{"compound": "LiAsO3", "space_group": "C2/c", "method": "r²SCAN", "volume [Å³ per atom]": 11.6, "measured": "volume 11.80 Å³/atom (diffraction)"}